Computed values

r2SCAN run on MnB4 (P21/c) finished: E_f = -0.23 eV/atom
revPBE+D3 run on ferroelectric NaNO2 finished: unit-cell parameter a = 3.561 angstrom, unit-cell edge length b = 5.488 angstrom, c-axis lattice parameter = 5.598 angstrom [measured: a = 3.502, b = 5.379, c = 5.521 Å (30 K, diffraction, on the paper's own axes)]
optB86b-vdW run on otavite (CdCO3) (R-3c) finished: E_f = -1.46 eV/atom [measured: formation enthalpy = -747 kJ/mol (G0_1, 298 K)]
HSE06+D3 run on SbF3 (Ama2) finished: E_f = -2.36 eV/atom [measured: formation enthalpy = -216.6 kcal/mol (298 K)]
r²SCAN+D4 run on SrAl2O4 (P21) finished: calculated band-gap energy = 4.97 eV [measured: optical gap = 6.5 eV (onset of fundamental absorption in VUV spectra)]
PBE run on KV4O10 (Cmcm) (remark: the same as without the splitting, since it is a metal in PBE) finished: highest zone-centre mode frequency (LO/TO splitting included) = 1043 cm⁻¹
HSEsol run on GaSb-I finished: ε_inf = 13.8 [measured: electronic permittivity = 14.4 (table mostly at 300 K)]
revPBE+D3 run on seligmannite (PbCuAsS3) finished: calculated band-gap energy = 0.78 eV [measured: band gap = 1.31 eV (orthorhombic)]
SCAN run on iridarsenite (IrAs2) (P21/c) finished: unit-cell parameter a = 6.051 angstrom, unit-cell edge length b = 6.062 angstrom, c-axis lattice parameter = 6.155 angstrom, β = 112.78 deg [measured: a = 6.055, b = 6.072, c = 6.159 Å (powder, on the paper's own axes)]
vdW-DF3-opt2 run on ReB4 (P63/mmc) finished: stiffness matrix element C33 = 1009 GPa, stiffness matrix element C44 = 171 GPa, stiffness matrix element C66 = 222 GPa
r²SCAN+D3 run on NdScO3 (Pnma) finished: unit-cell parameter a = 5.784 angstrom, unit-cell edge length b = 7.992 angstrom, c-axis lattice parameter = 5.564 angstrom [measured: a = 5.776, b = 8.003, c = 5.576 Å (orthorhombic perovskite, Pnma setting, powder X-ray diffraction, on the paper's own axes)]
PBE run on Gd4GaSbS9 (Aea2) finished: E_f = -1.56 eV/atom
PBE0 run on AlTi4N3 (P63/mmc) finished: G_iso = 164 GPa, effective isotropic Young modulus Y = 396 GPa, Poisson's ratio (polycrystalline average) = 0.208, stiffness matrix element C11 = 448 GPa, stiffness matrix element C12 = 128 GPa, stiffness matrix element C13 = 119 GPa [measured: shear modulus = 127 GPa (polycrystal, less than 1 vol% TiN), Young's modulus = 310 GPa, Poisson's ratio = 0.22 (polycrystal, 295 K, ultrasonic pulse-echo)]
revTPSS run on WCl4 (C2/m) finished: net magnetic moment μ = 0.00 μB/atom
BEEF-vdW run on hexagonal CrH finished: cell volume per atom = 6.8 Å³/atom
r2SCAN run on AlB2-type HfB2 finished: cell volume per atom = 9.9 Å³/atom [measured: volume = 9.90 Å³/atom (diffraction)]